crystal; symmetry; method; V/N [A^3/atom]; experiment
rock-salt thallium(I) chloride; Fm-3m, #225; r²SCAN+rVV10; 32; TlCl (Pm-3m): volume = 29.68 Å³/atom (diffraction)
triclinic AgTi4P6O24; P-1, #2; r2SCAN meta-GGA; 13; -